Pb6SSeTe4 (P1), neutral Pb-on-Te antisite (site 4 of 4), 36-atom cell, from the pure elements / SevenNet-l3i5 (machine-learned potential) / E_form 1.61 eV
Ba2UMnS4O2 (I4/mmm) / PBEsol+SOC (remark: doubtful: the cell and its end members may not have kept one structure) / energy relative to the composition-weighted average of Ba2UMnO6 and Ba2UMnS6 in their Fm-3m forms -49.63 meV/atom
HfZrTaS6 (Cm) / rev-vdW-DF2 / calculated bandgap 0.00 eV
CdAs2 (Pna21) / HSE06 / formation enthalpy -0.16 eV/atom [observed: CdAs2 (tetragonal, I4122): formation enthalpy = -0.0605 eV/atom (298 K)]
Hf2ZrTi3N6 (Cm) / HSE06 / formation enthalpy -1.78 eV/atom
SrAs (P-6m2), (11-20) surface, slab thickness = 12.0 Å / PBEsol / E_vac − EF 2.72 eV
Heusler MnCo2Si (Fm-3m), Ag substituting for Si, 1 in 8 / r2SCAN / a-axis lattice constant 5.613 Å / mean dopant–neighbour distance over the 8 closest atoms 2.549 Å / change in cell volume per atom 1.497 %
YFePdSi2 (I-4m2), neutral Fe interstitial, 25-atom cell / HSEsol / density of states within about 0.4 eV of the Fermi energy 0.284 states/eV per atom
Ag2MnSnS4 (I-4), aluminum-on-tin substitution (Al_Sn), on 1 of 4 sublattice sites / SevenNet-l3i5 (machine-learned potential) / ΔE_sub -1.53 eV
delafossite ScCuO2 (R-3m), gadolinium-on-scandium substitution (Gd_Sc), on 1 of 7 sublattice sites / HSE06 (remark: doubtful: the k-points may have missed a band edge, or a crossing of bands) / calculated largest eigenvalue gap in the neighborhood of the Fermi level 3.642 eV / calculated energy gap between occupied and unoccupied states 3.642 eV [observed: undoped ScCuO2 (3-layer polytype, R-3m): optical gap = 3.88 eV (powder, UV-vis absorption spectra)]
rock-salt lead sulfide, selenium-on-lead substitution (Se_Pb), on 1 of 16 sublattice sites / r2SCAN / ΔE_sub 3.01 eV
MgRh2In (Fm-3m), (110) surface, slab thickness = 6.6 Å / vdW-DF3-opt1 (remark: doubtful: it includes the strain energy of another functional's geometry) / γ_surf 1.78 J/m^2